Calculated properties

[PBE] In2AlAsSb2 (Imm2): frequency of the lowest Γ-point optical mode (negative values denote imaginary frequencies) = 38.47 1/cm
[HSE06] ScPb2BiO6 (P4/mmm), on the lattice of ScPb2NbO6: calculated bandgap energy = 1.4 eV
[PBE] α-quartz SiO2 (P3121): energy difference ΔE with respect to the P6222 phase = -8.62 meV per atom
[Stillinger-Weber (force field)] hexagonal cadmium sulfide, biaxial ε∥ = +3%, (0001) plane: elastic strain energy = 18.36 meV per atom, average of the two in-plane principal stresses (tension taken as positive) = 3.788 GPa
[HSE06@PBE] 2H-molybdenum ditelluride, +2% axial strain along [11-20] at fixed cross-section: calculated lowest direct band-gap energy E_dir = 1.314 eV; vs experimental value: unstrained MoTe2 (P63/mmc): smallest direct gap = 1.06 eV (spectroscopic ellipsometry)
[PBEsol] FeCoPdNi (P4mm): magnetic moment = 1.4 μB per atom; vs experimental value: Fe0.25Co0.25Ni0.25Pd0.25 (alloy, Fm-3m): saturation moment per atom = 1.458 μB (50 K, isothermal magnetization curve)
[r²SCAN+D3(BJ)] trigonal ordered GaSe0.5S0.5 (P-3m1): mean atomic volume = 23 Å³/atom
[SevenNet-0+D3(BJ) (machine-learned potential)] rhombohedral AgAsNF (R3m): frequency of the lowest Γ-point optical mode (negative values denote imaginary frequencies) = -65.16 1/cm